Calculated properties

TiWC (space group I-4m2, no. 119) by PBEsol (remark: without LO-TO splitting) → highest phonon wavenumber at q = 0 (without LO–TO splitting) 813 cm^-1
BInN2 (space group I-42d, no. 122) by PET-OMAD-S (machine-learned potential) (remark: without LO-TO splitting) → highest phonon wavenumber at q = 0 (without LO–TO splitting) 815 cm^-1
LiAlSi (space group F-43m), +2% biaxial strain in the (110) plane by r2SCAN (remark: without LO-TO splitting) → highest phonon wavenumber at q = 0 (without LO–TO splitting) 370 cm^-1
rock-salt sodium fluoride (space group Fm-3m, no. 225) by PET-OMAD-S (machine-learned potential) (remark: without LO-TO splitting) → highest phonon wavenumber at q = 0 (without LO–TO splitting) 236 cm^-1 [measured: highest zone-centre phonon 250.5 cm⁻¹]
NaCl-type strontium sulfide by LDA (remark: without LO-TO splitting) → highest phonon wavenumber at q = 0 (without LO–TO splitting) 194 cm^-1 [measured: zone-centre TO phonon 185 cm⁻¹]
ordered Ga0.5Al0.5N (space group P3m1, no. 156) by PBEsol (remark: without LO-TO splitting) → highest phonon wavenumber at q = 0 (without LO–TO splitting) 700 cm^-1
B3 beryllium telluride, under 2 GPa pressure by PBEsol (remark: without LO-TO splitting) → highest phonon wavenumber at q = 0 (without LO–TO splitting) 492 cm^-1 [measured: BeTe (F-43m): highest zone-centre phonon 461 cm⁻¹ (film, Raman scattering)]
layered lithium niobite by PBEsol (remark: without LO-TO splitting) → highest phonon wavenumber at q = 0 (without LO–TO splitting) 704 cm^-1
CdCl2 (cadmium chloride) (space group R-3m, no. 166) by PBE+D3(BJ) (remark: without LO-TO splitting) → highest phonon wavenumber at q = 0 (without LO–TO splitting) 224 cm^-1
BaB6 (barium hexaboride) (space group Pm-3m, no. 221) by PET-OMAD-S (machine-learned potential) (remark: without LO-TO splitting) → highest phonon wavenumber at q = 0 (without LO–TO splitting) 1091 cm^-1
ε-titanium hydride (space group I4/mmm, no. 139) by PET-OMAD-S (machine-learned potential) (remark: without LO-TO splitting) → highest phonon wavenumber at q = 0 (without LO–TO splitting) 1338 cm^-1
rock-salt rubidium bromide (space group Fm-3m, no. 225) by rSCAN (remark: without LO-TO splitting) → highest phonon wavenumber at q = 0 (without LO–TO splitting) 88 cm^-1 [measured: RbBr (Fm-3m): highest zone-centre phonon 88 cm⁻¹ (film, far-infrared transmission)]
AlB2-type yttrium diboride (space group P6/mmm, no. 191), ε = +2% along [11-20], all other strain components zero by LDA (remark: without LO-TO splitting) → highest phonon wavenumber at q = 0 (without LO–TO splitting) 639 cm^-1
NiRu2Al (space group F-43m, no. 216) by r2SCAN (remark: without LO-TO splitting) → highest phonon wavenumber at q = 0 (without LO–TO splitting) 302 cm^-1
Li2CuSb (space group F-43m, no. 216), -1% axial strain in the [111] direction by PBEsol (remark: without LO-TO splitting) → highest phonon wavenumber at q = 0 (without LO–TO splitting) 379 cm^-1
α-titanium by PBEsol (remark: without LO-TO splitting) → highest phonon wavenumber at q = 0 (without LO–TO splitting) 194 cm^-1
ordered Cd0.5Hg0.5Se0.5Te0.5 (space group R3m, no. 160) by PBEsol (remark: without LO-TO splitting) → highest phonon wavenumber at q = 0 (without LO–TO splitting) 160 cm^-1
AlAg (space group P4/nmm) by PBEsol (remark: without LO-TO splitting) → highest phonon wavenumber at q = 0 (without LO–TO splitting) 278 cm^-1
NiAl (nickel monoaluminide) (space group P4/mmm, no. 123), at the lattice parameters of NiCu by PBEsol (remark: without LO-TO splitting) → highest phonon wavenumber at q = 0 (without LO–TO splitting) 355 cm^-1
MoP (space group P-6m2), +3% biaxial strain in the (10-10) plane by r2SCAN (remark: without LO-TO splitting) → highest phonon wavenumber at q = 0 (without LO–TO splitting) 384 cm^-1 [measured: unstrained MoP (P-6m2): highest zone-centre phonon 409 cm⁻¹ (single crystal, Raman at room temperature)]
TiRuIrAl (space group F-43m, no. 216) by PBEsol (remark: without LO-TO splitting) → highest phonon wavenumber at q = 0 (without LO–TO splitting) 330 cm^-1
Be (beryllium) (space group P6_3/mmc, no. 194), under 4.5 GPa pressure by PBEsol (remark: without LO-TO splitting) → highest phonon wavenumber at q = 0 (without LO–TO splitting) 729 cm^-1
rock-salt calcium selenide by PBEsol (remark: without LO-TO splitting) → highest phonon wavenumber at q = 0 (without LO–TO splitting) 182 cm^-1 [measured: highest zone-centre phonon 168 cm⁻¹ (single crystal, infrared reflection)]
half-Heusler TaFeSb by PET-OMat-S+D3(BJ) (machine-learned potential) (remark: without LO-TO splitting) → highest phonon wavenumber at q = 0 (without LO–TO splitting) 276 cm^-1